Calculated properties

BaSi2 (space group P4332), +2.4% biaxial strain in the (001) plane / PBEsol+D3(BJ)-ATM+SOC (remark: without LO-TO splitting) / highest zone-center phonon 384 cm-1 [measured: BaSi2 (orthorhombic, Pnma): highest zone-centre phonon 486 cm⁻¹ (film, Raman microscopy)]